Computed values

Q: What does HSE06 give for silver copper sulfide (Cmcm, No. 63)?
A: The calculated smallest valence-to-conduction band gap at the same k-point is 1.209 eV.
Experimentally, AgCuS (room-temperature orthorhombic (beta), Cmc21) has a band gap of 0.9 eV (optical diffuse reflectance).